First-principles data

compound	space group	case	method	remark	calculated band gap [eV]	expt.
RaAg<sub>2</sub>SiSe<sub>4</sub>(001) slab	I222	4.2 Å film	HLE16	-	2.76	-
TiPd7Cu4	P-3m1	(10-10) surface, 3.7 Å film	HSE06	-	0.00	-
lithium phosphate	I-42m	-	DSH	-	10.44	Li3PO4 (Pnma): optical gap 8.16 eV (single crystal, 293 K, optical absorption edge at K = 100 cm-1)
CaY<sub>2</sub>O<sub>2</sub>	I4/mmm	-	HSE06	-	0.00	-
RuInO<sub>4</sub>(001) slab	P2/c	7.8 Å film	r²SCAN	not the ground state	0.44	-
BeCd3Te4	I-42m	-	HSE06	-	2.00	-
Ba<sub>2</sub>Au(100) slab	I4/mcm	11.8 Å film	r²SCAN	-	0.00	-
Ag<sub>7</sub>AuAlGeSb	Cm	-	HSE06	-	0.00	-
ThPt<sub>2</sub>(001) slab	I4/mmm	7.2 Å film	HSE06	-	0.00	bulk ThPt2 (I4/mmm): band gap 0 eV (metallic, no gap)
lead diselenide(110) slab	Pa-3	5.1 Å film	HSE06	-	1.82	-
Rb<sub>2</sub>NiH<sub>4</sub>	-	slab cut parallel to the (100) plane, about 9 Å thick (on the ordered crystal's own axes), with F for the outermost H	HSE12	-	4.10	-
Ga2S3	I41md	-	DD-RSH-CAM	-	4.40	Ga2S3 (Cc): band gap 3.4 eV
Y4N2Te3	C2/m	(010) surface, 4.0 Å film	PBEsol	-	2.02	-
Ca<sub>2</sub>SCl<sub>2</sub>	R-3m	-	r²SCAN+D4	-	4.16	-
UAg<sub>2</sub>Tl<sub>2</sub>Se<sub>4</sub>	C2/m	-	LDA	-	0.00	-
Zn<sub>4</sub>SSe<sub>3</sub>	Cm	-	BEEF-vdW	-	1.42	-
stannite Zn<sub>2</sub>CuGaSe<sub>4</sub>	-	-	PBE0	-	2.41	-
SrPdTe	P-6m2	(11-20) surface, 6.9 Å film	r²SCAN+SOC	-	0.71	-
BaGa3Al	I4mm	(100) surface, 13.6 Å film	HSE06	-	0.00	-
La<sub>4</sub>YIn<sub>5</sub>(110) slab	P4/mmm	5.4 Å film	r²SCAN	-	0.00	-
HfTiAu<sub>10</sub>Zn<sub>8</sub>	I4/mmm	-	PBEsol+DMFT	-	0.00	-
HfPtNiIn	-	slab cut parallel to the (110) plane, about 9 Å thick, with Ga for the outermost In	HSE06	-	0.00	-
HfTi<sub>3</sub>Ta<sub>4</sub>Si<sub>4</sub>	Amm2	-	SG4	-	0.00	-
Sc3RuRh2Ga3	P-62m	(10-10) surface, 12.6 Å film	PBEsol	-	0.00	-